Calculated properties

- Ca2GeS3 in P-3m1: HSE06 V/N 22.3 Å³ per atom
- Mn4Al3Si in P4/mmm, +2.25% biaxial strain in the (001) plane, other dimensions held: PBEsol lowest zone-centre optic mode frequency (negative when imaginary) 117.4 cm^-1
- In4TeN3 in Pm-3m: LDA (remark: doubtful: it includes the strain energy of another functional's geometry) energy of mixing ΔE_mix (reference states: InTe and InN, both in space group Fm-3m) 792.0 meV per atom
- HgMg4STe4 in R3m: HSEsol electron band mass 0.14 m0
- NiCu2 in I4/mmm, -2.4% uniaxial strain along [110], other dimensions held: MEAM (force field) strain energy 4.341 meV per atom, uniaxial tensile stress (negative in compression) -5.147 GPa
- IrAg7 in Fm-3m, (001) in-plane biaxial strain of +1.5%: r2SCAN (remark: without LO-TO splitting) highest optical phonon frequency at Γ 181 cm^-1
- Ti3Zn6Si2Ge in C2/m: PET-MAD-S 1.6 (machine-learned potential) K_0 108 GPa
- CaTl2I4 in C2/m, at 3 gigapascals: HSE06 calculated direct gap E_g,dir 3.309 eV
- Sc4Te3 in R-3m: rVV10 second-order elastic constant C33 89.88 GPa, second-order elastic constant C44 40.30 GPa, Voigt-Reuss-Hill Poisson ratio ν_VRH 0.283, longitudinal acoustic velocity (polycrystalline average) 4.392 km s⁻¹, transverse acoustic velocity v_T in polycrystalline form 2.416 km s⁻¹, elastic-constant Debye temperature T_D 268.9 K
- ZrMo2B2 in I4/mmm: LDA+SOC N(E) within ~0.2 eV of E_F 0.342 states/eV per atom
- TiPtTe4 in P-3m1: BEEF-vdW V/N 28.3 Å³ per atom
- C4F12P2 in P-1, at 1.5 gigapascals: rVV10 calculated direct gap E_g,dir 3.981 eV
- GaAl2P3 in P3m1: GFN1-xTB (tight binding) V/N 21.8 Å³ per atom
- ZnTe in P6_3mc, at 4 gigapascals: HSE06 length of lattice vector a 4.238 Å, c-axis lattice parameter 20.83 Å, theoretical density 5.933 g cm⁻³, avg. NN distance r_NN 2.597 Å, minimum distance from Te to its nearest neighbors 2.596 Å, maximum first-shell bond length around tellurium 2.605 Å [expt.: ZnTe (F-43m) at ambient pressure: density 5.64 g/cm³ (300 K)]
- ZnInGaSe4 in I-4: BEEF-vdW (remark: without LO-TO splitting) highest optical phonon frequency at Γ 242 cm^-1
- MgHf2C in P6_3/mmc: PBEsol lowest zone-centre optic mode frequency (negative when imaginary) 18.57 cm^-1, 300 K lattice-scattering resistivity in the basal plane 20.35 μΩ·cm, phonon-limited electrical resistivity ρ_c at 300 K 54.58 μΩ·cm, total EPC strength λ 0.333, electronic MFP λ_e (T = 300 K) 6.133 nm
- antifluorite Mg2Si, +2.4% [001] uniaxial strain: WC (remark: without LO-TO splitting) highest optical phonon frequency at Γ 271 cm^-1 [expt.: unstrained Mg2Si (Fm-3m): highest zone-centre phonon 266.9 cm⁻¹ (300 K, infrared-active TO mode)]
- HfRh2Ga in Immm: r2SCAN V/N 15.3 Å³ per atom
- NaHCl2 in Pnnm: DD-r2SCANH calculated band gap 9.19 eV
- MgZnSe2 in R3m, (0001) in-plane biaxial strain of +3%: PBEsol+D3 calculated direct gap E_g,dir 1.215 eV
- MgRh2In in P4/mmm: PET-OMat-S (machine-learned potential) enthalpy of formation -0.51 eV atom⁻¹
- HfNi2Cu in P4/mmm: HSE06 (remark: doubtful: it includes the strain energy of another functional's geometry) enthalpy of formation -0.28 eV atom⁻¹
- Au2ZnSnTe4 in I-4, keeping the Au2ZnGeTe4 lattice: r2SCAN avg. NN distance r_NN 2.647 Å, average of the 4 shortest interatomic distances from the Sn site 2.772 Å
- BiSbTe3 in C2/m: vdW-DF2 calculated band gap 0.39 eV
- HgCd3O4 in Pmmm, +3% [010] uniaxial strain: HSE06 calculated band gap 0.00 eV
- TiN, (111) in-plane biaxial strain of -2%: PBEsol (remark: without LO-TO splitting) highest optical phonon frequency at Γ 566 cm^-1
- Sc6SiGeC2 in Fm-3m, (001) in-plane biaxial strain of -0.8%: r2SCAN lowest zone-centre optic mode frequency (negative when imaginary) 79.19 cm^-1
- WMoS4 in P-6m2, -2% [11-20] uniaxial strain: HSE06+D3(BJ) calculated band gap 1.50 eV [expt.: unstrained WMoS4 (alloy, P63/mmc): band gap 1.4 eV (photoluminescence at ambient conditions)]
- Mg2CdZn2S5 in R3m: HSE06 calculated band gap 3.05 eV
- SrRhGa in P4/nmm: LDA V/N 22.2 Å³ per atom
- BiOF in P6_3mc: RPA@r2SCAN enthalpy of formation -1.77 eV atom⁻¹
- NiPt3Cu8 in P-3m1: PBEsol+SOC calculated band gap 0.00 eV